When Pb6SeTe5 in #164 is calculated with SevenNet-l3i5 (machine-learned potential), the volume per atom is 34.5 Å³ per atom.
We ran PBEsol on LaTeCl in #129 (-3.6% strain applied along the [110] axis) and found that its volume per atom is 26.9 Å³ per atom.
We ran r2SCAN on the hafnium oxide HfO2 in #137 and found that its volume per atom is 11.1 Å³ per atom. When HfO2 (P21/c) is measured, the volume is 11.53 Å³/atom (diffraction).
When CoNi3Si8 in Cmmm (+1.5% uniaxial strain along [001]) is calculated with MACE-MPA-0 (machine-learned potential), the volume per atom is 13.3 Å³ per atom.
We ran PBE on intermetallic RhCo in #166 and found that its volume per atom is 12.9 Å³ per atom.
When BP in #187 is calculated with rev-vdW-DF2, the volume per atom is 15.9 Å³ per atom. As measured, BP (F-43m) has a volume of 11.77 Å³/atom (diffraction).
We ran LDA on ordered Ge2.5Si0.5N4 in #216 and found that its volume per atom is 9.7 Å³ per atom.
We ran PBEsol on Hf2ZrGeO8 in C2/m and found that its volume per atom is 10.4 Å³ per atom.